Simulation summary

In the lab, ZnS (sphalerite, F-43m) shows a band gap of 3.8 eV (p-type). 15R-ZnS [R3m] (-3% uniaxial strain along [1-100]) was studied in HSE06, where its calculated smallest direct gap equals 3.349 eV.
Measurements on unstrained SnO2 (rutile, P42/mnm) find a band gap of 3.5 eV. rutile tin(IV) oxide ((100) biaxial strain, ε = +1.5%) was studied in QSGW, where its calculated smallest direct gap equals 3.710 eV.
Hf<sub>3</sub>S<sub>3</sub>SeTe<sub>2</sub> [P31m] was studied in rVV10, where its calculated smallest direct gap equals 0.953 eV.
In experiments on unstrained Cu2GeS3 (Cc), the band gap is 1.59 eV (exciton photoluminescence). monoclinic copper germanium sulphide [Cc] (biaxially strained by +1.5% in the (001) plane, cell otherwise fixed) was studied in HISS, where its calculated smallest direct gap equals 1.957 eV, its energy relative to the unstrained cell equals 4.607 meV/atom and its mean in-plane stress, positive in tension equals 2.567 GPa.
Within PBEsol, GaAlNP [Cc] is found to have a calculated smallest direct gap of 1.610 eV.
Within LDA, ScCu<sub>2</sub>AlO<sub>4</sub> [P-3m1] is found to have a calculated smallest direct gap of 2.147 eV.
Within GW (G0W0 from r²SCAN), Sr2BiI [R-3m] is found to have a calculated smallest direct gap of 1.935 eV.
Experimentally, GeBi2Te4 (R-3m) has a band gap of 0.18 eV. GeBi<sub>2</sub>Te<sub>4</sub> [R-3m] was studied in rVV10, where its calculated smallest direct gap equals 0.500 eV.
Within HSE06, Sn<sub>2</sub>CN<sub>4</sub> [Aea2] is found to have a calculated smallest direct gap of 3.020 eV.
LiNCO [R-3] was studied in vdW-DF3-opt1, where its calculated smallest direct gap equals 4.874 eV.
Ca<sub>2</sub>HgP<sub>2</sub> [I4/mmm] was studied in HSE06, where its calculated smallest direct gap equals 1.617 eV.
Within LDA, CsScSeTe [R3m] is found to have a calculated smallest direct gap of 1.236 eV.